A neutral Al-site vacancy (site 1 of 2) in monoclinic InGa3Al2N6 (space group #8) (36-atom supercell) was studied in WC, where its net spin magnetization integrated over the cell equals 3 μB and its highest spin moment of any atom equals 0.237 μB.
A neutral S antisite on the Se site in hexagonal NbMoS2Se2 (space group #187) (24-atom supercell) was studied in rev-vdW-DF2 (remark: doubtful), where its N(E) within ~0.4 eV of EF equals 0.411 states/eV per atom.
Within GGA-PBEsol, rhombohedral ordered AlIn0.5Ga0.5O3 (space group #146) is found to have a density of 5.727 g/cm3, a mean distance to the closest neighbouring atom of 1.910 Å, a lattice constant a of 5.019 Å, a lattice constant c of 13.34 Å and an average distance from Al to its 6 nearest neighbors of 1.935 Å.
Within GGA-PBEsol, the (100) surface of InPb4Te5 (space group I4/mmm) (6.8 Å film) is found to have a work function φ of 4.6 eV.
A neutral C interstitial defect in trigonal TaWMo2N4 (space group #156) (32-atom supercell) was studied in LDA, where its N(E) within ~0.4 eV of EF equals 0.341 states/eV per atom.
a hexagonal Ti2PBr(11-20) slab (space group #187) (film 10.0 angstroms in thickness) was studied in GGA-PBE, where its work function φ equals 3.9 eV.
Within r²SCAN, the (10-10) surface of hcp Al (space group P63/mmc) (9.8 Å film) is found to have a work function φ of 4.1 eV. Experimentally, Al (Fm-3m) has a work function of 4.24 eV (298 K, contact potential difference).
Within PET-MAD-S 1.6 (machine-learned potential), a trigonal AlGa5N6(10-10) slab (space group #157) (film 14.4 angstroms in thickness) is found to have a specific surface energy of 1.9 J m⁻².
Within GGA-PBEsol, N substituting for O in rutile-type rhodium dioxide (1 of 16 replaced) is found to have a N(E) within ~0.4 eV of EF of 0.531 states/eV per atom.
Within LDA, Ga5N2P2As (space group R3m) is found to have a cell volume per atom of 16 Å^3/atom.
Within LDA, cubic Ge3As4 (space group #215) is found to have a Hill-averaged shear modulus GH of 31.88 GPa, an aggregate Young's modulus Y (VRH) of 81.10 GPa, an elastic stiffness c11 of 92.54 GPa, an elastic stiffness c12 of 42.70 GPa, an elastic stiffness c44 of 37.58 GPa and a VRH Poisson's ratio of 0.272.
Within PET-MAD-S 1.6 (machine-learned potential), CrB-type calcium monosilicide is found to have a cell volume per atom of 24 Å^3/atom. In the lab, it shows a volume of 24.22 Å³/atom (diffraction).
A free-standing 2D crystal of monoclinic ordered BiSbSe1.5Te1.5 (space group #6) (1 ML) was studied in PBE+D3(BJ), where its formation energy per atom equals -0.2 eV/atom.
N substituting for O (site 3 of 5) in orthorhombic ordered Mg0.125Zn0.875O (space group #38) (4.17% N doping) was studied in HSE, where its calculated max. energy gap near EF equals 1.201 eV, its calculated ε(lowest unoccupied) − ε(highest occupied) equals 1.069 eV, its net spin magnetization integrated over the cell equals 1 μB and its highest spin moment of any atom equals 0.455 μB.
A neutral O interstitial defect in rock-salt barium sulfide (supercell of 32 atoms, under sulfur-rich conditions) was studied in r²SCAN (remark: doubtful), where its formation energy E_f equals -1.1 eV.
C substituting for N in hexagonal actinium nitride (space group #186) (1 of 24 replaced) was studied in GGA-PBEsol, where its N(E) within ~0.4 eV of EF equals 0.190 states/eV per atom.
Within GGA-PBE, a neutral Te-site vacancy (next to 2 Bi and 1 Sb) in a sheet of BiSbSeTe2 (20-atom cell, chemical potentials of the pure elements) is found to have a formation energy E_f of 1.3 eV.
The (11-20) surface of delafossite PdCoO2 (space group R-3m) (7.0 Å film) was studied in r²SCAN, where its N(E) within ~0.2 eV of EF equals 0.314 states/eV per atom.
Within HSE06@PBE, a free-standing 2D crystal of 2H-WSSe (space group #186) (3 monolayers) (remark: doubtful) is found to have an ionization potential (IP) of 3.9 eV.
Within WC, cubic K2TaBiO6 (space group #225) is found to have a calculated energy band gap of 0.0 eV.
Within WC, Sn substituting for As (site 5 of 5) in trigonal Ga3Al3PAs5 (space group #156) (20% Sn doping) (remark: doubtful) is found to have a net spin magnetization integrated over the cell of 0.265 μB and a highest spin moment of any atom of 0.080 μB.
Within PW91, an orthorhombic ordered Ge0.5Si0.5O2(110) slab (space group #20) (film 5.1 angstroms in thickness) (remark: doubtful: it includes the strain energy of another functional's geometry) is found to have a specific surface energy of 0.5 J m⁻².
C substituting for N in willemite-II silicon nitride (space group #220) (1 of 16 replaced) was studied in PBE+D3(BJ) (remark: doubtful: it includes the strain energy of another functional's geometry), where its substitution energy E_sub equals 3.4 eV.
tetragonal RhCuAl4 (space group #97) was studied in GGA-PBE (remark: without LO-TO splitting), where its ω_max(Γ) equals 339 1/cm.
Within optB88-vdW, the (10-10) surface of Mn3FeTe4 (space group P-3m1) (7.1 Å film) is found to have a calculated energy band gap of 0.0 eV.
Within GGA-PBE, B2 potassium chloride (space group #221) is found to have a calculated energy band gap of 4.9 eV. As measured, KCl (Fm-3m) has a band gap of 8.69 eV.
L12 MnPt3 (space group Pm-3m) was studied in r²SCAN (remark: doubtful: it includes the strain energy of another functional's geometry), where its formation energy per atom equals -0.5 eV/atom.
Within PBEsol+D3, a trigonal InAl2BP4(11-20) slab (space group #156) (film 9.4 angstroms in thickness) is found to have an EA of 4.1 eV.
orthorhombic calcium iodide (space group #58) was studied in LDA (remark: doubtful: it includes the strain energy of another functional's geometry), where its formation energy per atom equals -1.9 eV/atom. In the lab, CaI2 (P-3m1) shows a formation enthalpy of -533.5 kJ/mol (single crystal, 298 K).
Within EAM (force field), orthorhombic TiCuAl4 (space group #38) is found to have a cell volume per atom of 16 Å^3/atom.
Within GGA-PBE, a cubic niobium(001) slab (space group #229) (film 16.5 angstroms in thickness) is found to have a mean distance to the closest neighbouring atom of 2.811 Å, a vertical distance between the film's topmost and bottommost nuclei of 14.49 Å and a smallest interatomic separation of 2.749 Å.
Within SevenNet-0 (machine-learned potential), a tetragonal BaNi2As2(100) slab (space group #139) (film 8.2 angstroms in thickness) is found to have a specific surface energy of 0.6 J m⁻².